When hexagonal Am1 Cl3 in P6_3/m, hexagonal is calculated with MS-PBEl, the largest local magnetic moment (spin contribution) is 6.110 μB.
When CuFe2IO6 in R3 is calculated with HSE (remark: not the ground state), the largest local magnetic moment (spin contribution) is 4.178 μB.
We ran r2SCAN-L on orthorhombic In1 Mn2 O7 Y1 in Imma, orthorhombic and found that its largest local magnetic moment (spin contribution) is 2.771 μB.
When cubic Co1 Cr4 Ga1 S8 in F-43m, cubic is calculated with HSE, the largest local magnetic moment (spin contribution) is 2.907 μB.
When monoclinic Mn6 S4 Se1 Te1 in Cm, monoclinic (+0.5% [001] uniaxial strain) is calculated with r²SCAN (remark: not the ground state), the largest local magnetic moment (spin contribution) is 4.526 μB.
We ran r²SCAN on trigonal Cd2 Ni1 O3 in P-3m1, trigonal (two-up, two-down spin sequence) and found that its largest local magnetic moment (spin contribution) is 1.663 μB and its relative energy E_rel (ferromagnetic start = 0) is 4.788 meV per Ni atom.
We ran TASK on tetragonal Np1 O1 Se1 in P4/nmm, tetragonal (+1.6% [100] uniaxial strain) and found that its largest local magnetic moment (spin contribution) is 3.371 μB.
We ran GGA-PBEsol on tetragonal Br4 Np1 in I4_1/amd, tetragonal (ε_biax = +0.75% in the (100) plane) and found that its largest local magnetic moment (spin contribution) is 3.085 μB, its strain energy is 0.747 meV atom⁻¹ and its average in-plane stress (tensile positive) is 0.536 GPa.
We ran GGA-PBEsol on rhombohedral Ag2 Cr3 Nb1 S8 in R-3m, rhombohedral (120° spin configuration) and found that its largest local magnetic moment (spin contribution) is 2.642 μB, its magnetic energy difference ΔE vs. the FM-start calculation is 23.57 meV per Cr atom and its DOS within ~0.4 eV of E_F is 0.345 states/eV per atom.
We ran HSE on monoclinic Mo2 O12 Y5 in C2/m, monoclinic and found that its largest local magnetic moment (spin contribution) is 0.342 μB.
We ran GGA-PBEsol on hexagonal Cr1 Cu1 O2 in P6_3/mmc, hexagonal and found that its largest local magnetic moment (spin contribution) is 2.817 μB, its magnetocrystalline anisotropy energy (positive for an easy axis) is 0.008 meV atom⁻¹, its uniaxial magnetocrystalline anisotropy constant K_u (positive for easy axis) is 0.124 MJ/m³ and its m_L (most magnetic element) is -0.030 μB. As measured, Cr1 Cu1 O2 (R-3m) has an ordered moment of 2.8 μB (for Cr, give or take 0.2, the largest moment of an elliptical helix, at 5 K, by neutron diffraction, on a single crystal).
We ran r²SCAN on hexagonal CmCl3 in P6_3/m, hexagonal (applied [11-20]–[1-100] shear of +3.6%) and found that its largest local magnetic moment (spin contribution) is 6.773 μB, its strain energy is 1.713 meV atom⁻¹ and its τ is 0.604 GPa.